First-principles data

Calculations on GaAlSb₂ (gallium aluminum antimonide) (P4̄m2) with revTPSS yield a volume of 29.1 Å³ per atom.

With MACE-MPA-0 (machine-learned potential), we obtain for HfTiV2N4 (P2/m) (+1% biaxial strain in the (001) plane) a volume of 9.7 Å³ per atom.

Calculations on Ga2AlNP2 (Imm2) (at 5 GPa) with PBE yield a volume of 16.4 Å³ per atom.

With r2SCAN, we obtain for NaCl-type lanthanum antimonide a volume of 35.3 Å³ per atom. As measured, LaSb (Fm-3m) has a volume of 34.35 Å³/atom (diffraction).

With SevenNet-0 (machine-learned potential), we obtain for In₃AlN₄ (indium aluminum nitride) (R3m) a volume of 14.7 Å³ per atom.

Calculations on the Mn-Ni-Zn compound Mn₂NiZn (P4/mmm) with PBEsol yield a volume of 12.3 Å³ per atom.

With r2SCAN+rVV10, we obtain for HfPtS₂Se₂ (P3m1) a volume of 22.0 Å³ per atom.

With LDA, we obtain for graphite (carbon) (P6₃/mmc) (-0.5% biaxial strain in the (0001) plane) a volume of 8.5 Å³ per atom. As measured, unstrained C (P63/mmc) has a volume of 8.82 Å³/atom (diffraction).

Calculations on As₃Ga₅InP₃ (Pm) (-4.5% uniaxial strain along [100]) with GFN1-xTB (tight binding) yield a volume of 23.0 Å³ per atom.

With PET-OMat-S (machine-learned potential), we obtain for C₂N₂Nb₃Ti (R3m) a volume of 11.0 Å³ per atom.

Calculations on TiNbC (titanium niobium carbide) (P3m1) (-0.5% biaxial strain in the (0001) plane) with PBE yield a volume of 13.5 Å³ per atom.

Calculations on Ga2S3 (P61) (at 2 GPa) with LDA yield a volume of 19.5 Å³ per atom. Experimentally, Ga2S3 (Cc) at ambient pressure has a volume of 21.34 Å³/atom (294 K, diffraction).

With PBE, we obtain for the Ru-Co-Cu-Al compound Ru₂Co₂CuAl₃ (P2/m) (+1.5% biaxial strain in the (001) plane) a volume of 12.7 Å³ per atom.

Calculations on MoFePt2 (Pmmm) with MACE-MPA-0 (machine-learned potential) yield a volume of 14.8 Å³ per atom.

With r2SCAN, we obtain for the La-Co-In compound La₂CoIn₈ (P4/mmm) a volume of 24.8 Å³ per atom.

Calculations on In₃Ga₅N₈ (indium gallium nitride) (Pm) with MACE-MPA-0 (machine-learned potential) yield a volume of 13.1 Å³ per atom.

With PBEsol, we obtain for α-iron (+1% biaxial strain in the (001) plane) a volume of 11.1 Å³ per atom. When unstrained Fe (Im-3m) is measured, the volume is 11.77 Å³/atom (300 K, diffraction).

With PBE+U, we obtain for Gd₂V₂Cr₂P₅ (gadolinium vanadium chromium phosphide) (Ibam) a volume of 15.4 Å³ per atom.

With PBEsol, we obtain for Li₂CoCl₄ (lithium cobalt chloride) (Cmmm) (+1.5% uniaxial strain along [010]) a volume of 18.0 Å³ per atom.

With r2SCAN, we obtain for IrPtGe₂ (iridium platinum germanide) (Pmn2₁) a volume of 15.9 Å³ per atom.

With PBEsol, we obtain for the Ba-Mn-Au compound BaMnAu₂ (P4/mmm) (+1% biaxial strain in the (110) plane) a volume of 22.3 Å³ per atom.

With Stillinger-Weber (force field), we obtain for Hg₂S₆TeZn₅ (R3m) (+1% biaxial strain in the (0001) plane) a volume of 22.8 Å³ per atom.

With PBEsol, we obtain for Li₂TaNbO₆ (lithium tantalum niobium oxide) (C2) (+1% uniaxial strain along [001]) a volume of 12.0 Å³ per atom.

With MACE-MPA-0 (machine-learned potential), we obtain for PbGe2SiS5 (Cm) a volume of 22.9 Å³ per atom.